Ga₂Na₂S₃Se (space group Pm)
functional: PET-MAD-S 1.6 (machine-learned potential)
remark: doubtful: it relaxed to a cell whose proportions differ from the given one's by over 8%
volume per atom: 22 Å³/atom

NbO₆RuSr₂ (space group I4/m), -1% biaxial strain in the (001) plane
functional: MACE-MPA-0 (machine-learned potential)
volume per atom: 13 Å³/atom

ScInN2 (space group R-3m), -1.5% uniaxial strain along [0001]
functional: PBE
volume per atom: 12 Å³/atom

zinc-blende NNb
functional: LDA
volume per atom: 13 Å³/atom
observed: NNb (Fm-3m): volume = 10.47 Å³/atom (diffraction)

Y2Sc2BN5 (space group R3m)
functional: PET-OMat-S (machine-learned potential)
volume per atom: 12 Å³/atom

HfO₈Ti₃ (space group P2/m), +1.2% biaxial strain in the (001) plane
functional: PET-MAD-S 1.6 (machine-learned potential)
volume per atom: 11 Å³/atom

hexagonal close-packed Rh
functional: r2SCAN
volume per atom: 14 Å³/atom
observed: Rh (Fm-3m): volume = 13.75 Å³/atom (diffraction)

GePdTi (space group P6̄2m), -2% biaxial strain in the (0001) plane
functional: PBEsol
volume per atom: 15 Å³/atom
observed: unstrained GePdTi (P-62m): volume = 15.52 Å³/atom (293 K, diffraction)

CNdRh₃ (space group Pm3̄m)
functional: revPBE
volume per atom: 15 Å³/atom

MoSeTe (space group R3m), +2% biaxial strain in the (0001) plane
functional: PET-OMat-S+D3(BJ) (machine-learned potential)
volume per atom: 22 Å³/atom

rutile WO2 (space group P42/mnm)
functional: PBE
volume per atom: 11 Å³/atom
observed: WO2 (P21/c): volume = 11.09 Å³/atom (diffraction)

NbPtS₄ (space group P2/m)
functional: PBE+D3(BJ)
volume per atom: 19 Å³/atom

Ba₄Br₆O (space group P6₃mc), -0.75% uniaxial strain along [0001]
functional: PBE
volume per atom: 35 Å³/atom

anatase O₂Ti, -1.5% biaxial strain in the (100) plane
functional: r2SCAN
volume per atom: 11 Å³/atom
observed: unstrained O2Ti (I41/amd): volume = 11.35 Å³/atom (298 K, diffraction)

simple cubic Bi
functional: r²SCAN+D3(BJ)
volume per atom: 34 Å³/atom
observed: Bi (R-3m): volume = 35.38 Å³/atom (diffraction)

HfO₈V₂W (space group Cmmm), spins ferromagnetic
functional: PBE
volume per atom: 11 Å³/atom